Simulation summary

1. rhombohedral AlInN2 (R-3m, rhombohedral): GGA-PBE volume 10.7 Å³/atom
2. PdNi (Fd-3m): GGA-PBEsol volume 12.7 Å³/atom
3. rhombohedral PtTe (R-3m, rhombohedral), +2% biaxial strain in the (0001) plane: DFT-LDA volume 22.5 Å³/atom; vs observed: unstrained PtTe (R-3m): volume 22.65 Å³/atom (diffraction)
4. monoclinic ZnSnO3 (C2/m, monoclinic), +1.5% uniaxial strain along [001]: rigid-ion Morse (force field) volume 12.2 Å³/atom
5. BaCd2P2 (P-3m1), -0.8% biaxial strain in the (0001) plane: PBE+D3(BJ) volume 25.2 Å³/atom
6. monoclinic MgCd4ZnTe6 (Cm, monoclinic): r2SCAN meta-GGA volume 33.8 Å³/atom
7. monoclinic HgZn5Te6 (Cm, monoclinic), -1% biaxial strain in the (100) plane: PET-MAD-S 1.6+D3(BJ) (machine-learned potential) volume 28.6 Å³/atom
8. SrCuOS (Pm): MACE-MPA-0 (machine-learned potential) volume 18.0 Å³/atom